[DFT-PBEsol] rhombohedral calcium cadmium zinc selenide Ca2CdZnSe4 in R3m: energy of formation = -1.10 eV per atom
[DFT-PBEsol] triclinic calcium gold fluoride CaAuF5 in P-1: volume = 17.5 Å³ per atom
[DFT-PBEsol] pyrite-type lead dioxide, +3% [110]/[001] shear strain: lowest optical phonon at the zone centre (negative if imaginary) = -40.67 cm⁻¹
[DFT-PBEsol] orthorhombic La4PtIn3 intermetallic in Pmm2: theoretical band gap = 0.00 eV
[DFT-PBEsol] rhombohedral CuSiSbS in R3m: elastic constant C33 = 147.2 GPa, elastic constant C44 = 26.54 GPa, Poisson's ratio (Hill average) = 0.281, longitudinal speed of sound in a polycrystal = 4.968 km/s, transverse speed of sound in a polycrystal = 2.740 km/s, elastic Debye temperature = 328.0 K
[DFT-PBEsol] rock-salt YN in Fm-3m, -1.5% uniaxial strain along [001] (remark: without LO-TO splitting): top optical phonon = 255 cm⁻¹
[PBEsol+DMFT] orthorhombic hafnium zirconium titanium nitride Hf2ZrTiN4 in Cmmm: largest lasting moment of a d shell in the paramagnet = 0.131 μB, largest instantaneous moment of a d shell = 1.426 μB, mass enhancement of the quasiparticles = 1.098
[hybrid DFT (HSE06)] tetragonal In5B2Sb7 in I-4m2: theoretical band gap = 0.00 eV
[hybrid DFT (HSE06)] ilmenite-type calcium stannate: theoretical band gap = 4.75 eV [experimental value: band gap 4.4 eV (powder, optical absorption)]
[DFT (r2SCAN)] Mg2HgZn3Te6 in P3m1: volume = 31.4 Å³ per atom
[DFT (r2SCAN)] rhombohedral CSi7 in R3m: density of states within about 0.2 eV of the Fermi level = 0.038 states/eV per atom
[DFT (r2SCAN)] monoclinic Mg2La2Ag3AuIn2 in C2 (remark: without LO-TO splitting): top optical phonon = 235 cm⁻¹
[DFT-PBEsol] cubic PdMn7 intermetallic in Fm-3m: lowest optical phonon at the zone centre (negative if imaginary) = 134.8 cm⁻¹
[DFT (r2SCAN)] B3 beryllium selenide, biaxially strained by +0.5% in the (001) plane: static permittivity = 7.5
[LDA (VWN)] fluorite-type cobalt disilicide, biaxially strained by +1% in the (111) plane: density of states within about 0.2 eV of the Fermi level = 0.350 states/eV per atom, mean Fermi velocity = 7.367 10⁵ m/s
[PET-MAD-S 1.6 (machine-learned potential)] cubic copper selenophosphate in P-43m: lowest optical phonon at the zone centre (negative if imaginary) = 70.25 cm⁻¹